Simulation summary

formula, space group, system, method, result, expt.
Cs2NaYCl6, Fm-3m, -, PBEsol, mass density 3.242 g/cm³; ⟨d_NN⟩ 2.848 Å; cell length a 10.65 Å; average of the 6 shortest interatomic distances from the Y site 2.603 Å, "a = 10.732 Å (elpasolite (cubic K2NaAlF6 type), powder X-ray diffraction)"
TiS, "P6_3/mmc, #194", -, MACE-MPA-0 (machine-learned potential), formation energy from the elements -1.45 eV/atom, formation enthalpy = -65 kcal/mol (298 K)
SrPbTi2O6, "P4/mmm, #123", ε_biax = +1.2% in the (001) plane, HSE06, calculated lowest direct band-gap energy E_dir 3.356 eV, -
Li4CaB2O6, "Pnnm, #58", ε_biax = -1.5% in the (100) plane, PBE, cell length a 8.258 Å; cell length b 9.179 Å; c lattice constant 3.453 Å; mass density 2.353 g/cm³; ⟨d_NN⟩ 1.633 Å; minimum distance from Ca to its nearest neighbors 2.328 Å, "Li4CaB2O6 (Pnnm): a = 8.095 Å (powder, diffraction, on the paper's own axes)"
GaSb3As4, R3m, on the lattice of GaAl3As4, LDA, D(E) averaged from about 0.2 eV below to about 0.2 eV above E_F 0.384 states/eV per atom, -
BaSc2Si2O8, "P-3, #147", -, SevenNet-l3i5 (machine-learned potential), Hill-averaged shear modulus G_H 23.17 GPa; Young's modulus E in the Hill approximation 62.09 GPa; single-crystal elastic constant C11 102.2 GPa; single-crystal elastic constant C12 48.11 GPa; single-crystal elastic constant C13 46.98 GPa; single-crystal elastic constant C33 92.76 GPa, -
GeAl2HfO6, "P4/mmm, #123", -, MACE-MPA-0 (machine-learned potential), minimum optical phonon frequency ω_min at the Γ point (imaginary modes negative) -232.1 cm⁻¹, -
LaLu3O6, "P3m1, #156", -, PBEsol, cell volume per atom 13.4 Å^3/atom, -